Calculated properties

crystal & space group & system & theory & remark & result & lab value \\
\hline
Cu$_{2}$YLaSb$_{4}$ & P4mm, No. 99 & - & MACE-MPA-0 (machine-learned potential) & without LO-TO splitting & highest Γ-point phonon frequency 161 cm^-1 & - \\
AlGaInN$_{3}$ & P3m1, No. 156 & - & PET-MAD-S 1.6 (machine-learned potential) & - & Hill-averaged shear modulus G$_{H}$ 87.46 GPa; Hill Young's modulus E$_{H}$ 225.3 GPa; stiffness matrix element C11 315.0 GPa; stiffness matrix element C12 110.9 GPa; stiffness matrix element C13 90.38 GPa; stiffness matrix element C33 385.0 GPa & - \\
NiRuCl$_{6}$ & - & freestanding sheet, -1% biaxial strain in its plane & LDA & - & elastic strain energy 1.474 meV/atom; mean normal membrane stress (tension positive) -0.656 N/m & - \\
Ta4WTiC6 & C2/m & -2.4% biaxial strain in the (100) plane & LDA & - & average DOS within approximately ±0.4 eV of the Fermi level 0.325 states/eV per atom & - \\
MnFe4Co2 & Fmm2 & - & PBE & - & ΔE$_{f}$ 0.02 eV/atom & - \\
Pt$_{2}$SSe$_{3}$ & - & freestanding sheet, +4.8% biaxial strain in its plane & PBE & - & elastic strain energy 50.71 meV/atom; mean normal membrane stress (tension positive) 3.938 N/m & - \\
CrAgS$_{2}$ & R3m, No. 160 & - & PBEsol & - & largest local spin magnetic moment μ$_{spin}$ 2.621 Bohr magnetons & ordered moment = 2.66 μB (for Cr, 1.5 K, neutron powder diffraction) \\
Y2ScInN4 & Pmmm & +2.25% shear strain between [100] and [010] & TPSS & - & m$_{h}$* (harmonic average over directions) 0.358 m_e; elastic strain energy 2.672 meV/atom; tangential stress 2.810 GPa & - \\
Cd$_{3}$Mg$_{2}$S$_{4}$Te & I-4m2, No. 119 & - & r²SCAN & - & calculated smallest direct gap 1.466 eV & - \\
4H-SiC & P6$_{3}$mc, No. 186 & +3.6% biaxial strain in the (0001) plane, other dimensions held & PBE & - & elastic strain energy 45.32 meV/atom; mean in-plane stress (negative in compression) 18.01 GPa & - \\
GeSi$_{2}$ & Cm, No. 8 & - & HSE06 & - & calculated band gap 0.99 eV & - \\
Ga$_{3}$ScC$_{3}$ & P6$_{3}$/mmc, No. 194 & - & PET-OMat-S (machine-learned potential) & - & Hill-averaged shear modulus G$_{H}$ 111.4 GPa; Hill Young's modulus E$_{H}$ 265.4 GPa; stiffness matrix element C11 347.8 GPa; stiffness matrix element C12 92.53 GPa; stiffness matrix element C13 55.13 GPa; stiffness matrix element C33 227.0 GPa & - \\
TiGeN$_{2}$O & Cm, No. 8 & +4.5% shear strain between [001] and [010] & PBEsol & - & m$_{h}$* (harmonic average over directions) 1.581 m_e; elastic strain energy 2.316 meV/atom; tangential stress 1.173 GPa & - \\
NiCo$_{2}$FeB$_{2}$ & Cm, No. 8 & -1% biaxial strain in the (010) plane & PBEsol & doubtful & magnetic moment per atom 0.58 μB per atom & - \\
GaInO$_{3}$ & R32, No. 155 & - & GLLB-SC & - & calculated smallest direct gap 3.314 eV & GaInO3 (β-Ga2O3 type, C2/m): band gap = 3.3 eV (approximate) \\
Ni$_{3}$Fe$_{3}$C$_{2}$ & C2, No. 5 & - & PBE & - & average DOS within approximately ±0.2 eV of the Fermi level 0.779 states/eV per atom; spin polarization near E$_{F}$ -29.98 %; largest local spin magnetic moment μ$_{spin}$ 2.014 Bohr magnetons & - \\